Calculated properties

According to N12, rock-salt TaC (space group Fm-3m) (+1.5% uniaxial strain along [111]) has a volume of 10.8 A^3/atom. When unstrained TaC (Fm-3m) is measured, the volume is 11.04 Å³/atom (diffraction). According to PET-MAD-S 1.6 (machine-learned potential), ZnScIrPt (space group F-43m, no. 216) has a volume of 15.3 A^3/atom.